Simulation summary

With PBEsol, we obtain for orthorhombic Hf3SnN (Cmcm) a volume of 17 Å³/atom.
With r2SCAN, we obtain for TiPd2Al3 (P4/mmm) a volume of 15 Å³/atom.
Calculations on orthorhombic ZrFeCo (Imma) with r2SCAN yield a volume of 14 Å³/atom.
With r2SCAN, we obtain for trigonal La6Ir2Pt (P-31m) a volume of 34 Å³/atom.
Calculations on tetragonal BaPd4Sn2 (I4/mcm) with r2SCAN yield a volume of 21 Å³/atom.
With r2SCAN, we obtain for monoclinic CuAuSe3 (C2/c) a volume of 25 Å³/atom.
Calculations on hexagonal CoIn (P6/mmm) with r2SCAN yield a volume of 18 Å³/atom.
With r2SCAN, we obtain for cubic Mg3Ru2 (P4132) a volume of 16 Å³/atom. In the lab, it shows a volume of 16.63 Å³/atom (diffraction).
With HSE06, we obtain for tetragonal ordered Mg0.2Zn0.8Se (I-4) a volume of 24 Å³/atom.
With r2SCAN, we obtain for tetragonal Ru5Ir4 (I4/mmm) a volume of 14 Å³/atom.
Calculations on InRhF6 (R-3) with r2SCAN+U yield a volume of 13 Å³/atom.
Calculations on hexagonal CaSc4Si3O13 (P63) with r2SCAN yield a volume of 11 Å³/atom.